First-principles data

When N-site P (P_N) (site 1 of 2) in Ta3CN2 in Cm, #8 (1 out of 12) is calculated with r2SCAN, the energy of substitution is 2.82 eV.
When ordered Hf0.75Zr0.25Se0.5S0.5Te in Cm, #8 is calculated with MACE-MPA-0 (machine-learned potential) (remark: doubtful: it includes the strain energy of another functional's geometry), the E_form is -1.14 eV atom⁻¹.
We ran PBE+D3(BJ) on ZnTe and found that its volume is 28.2 Å³/atom. Experimentally, it has a volume of 28.22 Å³/atom (diffraction).
When the (1 1 0) facet of L21 MnNi2Sn (4.2 Å thin film) is calculated with r2SCAN, the workfunction is 4.41 eV.
We ran PBE on the (11-20) facet of HfNbCN in P3m1, #156 (4.6 Å thin film) and found that its workfunction is 3.76 eV.
We ran LDA on a neutral vacancy on the Al sublattice (V_Al) (next to 3 As and 1 P) in ordered AlP0.5As0.5 in R3m, #160 (52 atoms/cell) (remark: doubtful) and found that its total spin magnetic moment of the cell is 0.270 Bohr magnetons and its largest local spin magnetic moment μ_spin is 0.054 Bohr magnetons.
We ran r2SCAN on Al-site Mg (Mg_Al) in Ga2AlP2As in P3m1, #156 (1 out of 4) and found that its a is 3.903 Å, its length of lattice vector c is 9.715 Å, its average distance from the dopant site to its 4 nearest neighbors is 2.522 Å and its ΔV/V (per-atom volumes) is 1.129 %.
We ran LDA on the (1 1 0) facet of TiCrN2 in P4/mmm, #123 (8.3 Å thin film) and found that its electronic density of states near the Fermi level (within about 0.2 eV) is 0.721 states/eV per atom, its spin polarisation of the electronic states near the Fermi level is 36.61 % and its largest local spin magnetic moment μ_spin is 2.316 Bohr magnetons.
When the neutral O interstitial (O_i) in Ir (27 atoms/cell) is calculated with PBEsol, the largest host-atom relaxation distance is 0.177 Å.
We ran PBEsol on the (0 0 1) facet of ZrS in P4/nmm, #129 (21.4 Å thin film) (remark: doubtful: it includes the strain energy of another functional's geometry) and found that its E_surf is 0.50 J/m^2.
When ordered Sn0.5Ge0.5Se2 in P2_1/c, #14 is calculated with PBEsol, the electronic density of states near the Fermi level (within about 0.4 eV) is 0.232 states/eV per atom.
When ordered PtS0.5Se0.5Te in Pm, #6 is calculated with PBE+D3(BJ), the a is 4.843 Å, the lattice parameter b is 3.879 Å, the length of lattice vector c is 6.716 Å and the ∠(a, c) of the conventional cell is 90.18 deg.
We ran PBE+U on the (1 1 0) facet of Ti2N2O in Cmc2_1, #36 (5.2 Å thin film) (remark: doubtful: it includes the strain energy of another functional's geometry) and found that its E_surf is 1.18 J/m^2.
When NiRu in P4/mmm is calculated with r2SCAN, the volume is 12.1 Å³/atom.
When AgPdAl2 in Fm-3m is calculated with revPBE, the electronic density of states near the Fermi level (within about 0.4 eV) is 0.216 states/eV per atom.
When a freestanding sheet of TaS2 is calculated with r2SCAN, the a is 3.385 Å and the thickness t measured between outermost atomic centres is 3.026 Å.